DFT results

Compound & Symmetry & Case & Functional & Result & observed \\
\hline
TaNb3Te8 & P2/m & - & LDA (VWN) & DOS near EF (about ±0.4 eV) 0.655 states/eV per atom & - \\
HfO2 & P42/nmc & +1% biaxial strain in the (110) plane & GW (G0W0 from PBE) & theoretical Eg (direct) 6.379 eV & unstrained HfO2 (monoclinic, P21/c): smallest direct gap 5.61 eV (powder, 300 K, diffuse reflectance) \\